Simulation summary

Formula	Symmetry	Functional	Theoretical band gap [eV]	observed
BiBeK	P63/mmc, No. 194	hybrid DFT (HSE06)	1.25	-
AgIn5S8	F-43m	DD-r²SCANH with spin-orbit coupling	1.24	AgIn5S8 (alloy, Fd-3m): band gap 1.9 eV (20 K, optical absorption edge)
SnKSb	P63mc, No. 186	DFT (r2SCAN)	0.55	optical gap 0.54 eV (from a Tauc plot for an indirect gap, at an unstated temperature, by diffuse reflectance)
Ga4SiSe4	I-4, No. 82	DFT-PBE	1.30	-